Simulation summary

When MgLu (Pm-3m) is measured, the volume is 25.89 Å³/atom (diffraction). At the rev-vdW-DF2 level, cubic MgLu in Pm-3m shows an atomic volume of 25.1 Å³ per atom.

At the DFT-PBEsol level, tetragonal CaPbAl4Te8 in P422 (remark: doubtful: it includes the strain energy of another functional's geometry) shows a formation enthalpy of -0.56 eV per atom.

According to DFT-PBE, hexagonal WC (under biaxial strain of -1.5% in the (0001) plane) has a lowest zone-center optical phonon frequency (negative if imaginary) of 580.2 cm^-1.

At the DFT-PBE level, rhombohedral KLiTa2O6 in R3 shows a me* of 0.66 m_e.

According to SCAN, hexagonal ScNi6AsP3 in P-6m2 (remark: doubtful: it includes the strain energy of another functional's geometry) has a formation enthalpy of -0.64 eV per atom.

At the PET-OMAD-S+D3(BJ) (machine-learned potential) level, trigonal HfSSe in P3m1 (under biaxial strain of -1% in the (0001) plane) (remark: without LO-TO splitting) shows a maximum zone-center phonon frequency (no LO-TO splitting) of 314 cm^-1.

At the DFT-PBEsol level, monoclinic Mo3Mn3IrPd in Pm shows an electronic density of states near the Fermi level (within about 0.2 eV) of 1.158 states/eV per atom.

At the MACE-MPA-0 (machine-learned potential) level, cubic FeCoAl2 in Fm-3m shows a bulk modulus of 179 GPa.

In experiments on ZnS (F-43m), the bulk modulus is 75.2 GPa (sphalerite, isotropic polycrystal average). At the DFT-PBEsol level, zinc-blende ZnS in F-43m shows a bulk modulus of 79 GPa.

According to optB88-vdW, WMoTe4 in P-6m2 (remark: doubtful) has a harmonic mean of the directional hole effective masses of 1.267 m_e.

According to DFT-PBE, monoclinic ordered TiSi0.625Ge0.375 in Pm (uniaxially strained by +1% along [010]) has an a-axis length of 7.421 Å, a unit cell dimension b of 3.568 Å, a c-axis lattice parameter of 9.618 Å, a crystal density of 4.927 g cm⁻³, a mean NN distance of 2.596 Å and a distance from titanium to the closest atom in its first coordination shell of 2.577 Å.

As measured, CuSbS2 (Pnma) has a band gap of 1.5 eV (direct, p-type). According to hybrid DFT (HSE06), orthorhombic CuSbS2 in Pnma (uniaxially strained by +1% along [001]) has a calculated bandgap energy of 1.57 eV.